Calculated properties

formula  space group  theory  volume [Å³/atom]  measured
SrO  P6_3/mmc  LDA  19  SrO (Fm-3m): volume = 17.01 Å³/atom (diffraction)
AlAg2Sc3  P-3m1  PBEsol  19  -